Calculated properties

1. rhombohedral Sb2Se3 (R-3m): r2SCAN+D3(BJ) V/N 27.0 Å3/atom; vs experimental value: Sb2Se3 (Pnma): volume 27.09 Å³/atom (diffraction)
2. Cu2CdSiSe4 (I-4), Mn_{Cu} (site 2 of 2), doped with 12.5% manganese: DFT (PBEsol) a 5.627 angstrom, c 11.30 angstrom, mean distance between the dopant and its 4 nearest neighbours 2.449 angstrom, change in average atomic volume 1.261 %
3. TaMoS2Se2 (P-6m2), I substituting for Se, 1 in 8: DFT (LDA) (remark: doubtful: it includes the strain energy of another functional's geometry) ΔE_sub 0.28 eV
4. Fe3Ni, (111) film, about 8 Å thick: DFT (PBE) vacuum work function 4.98 eV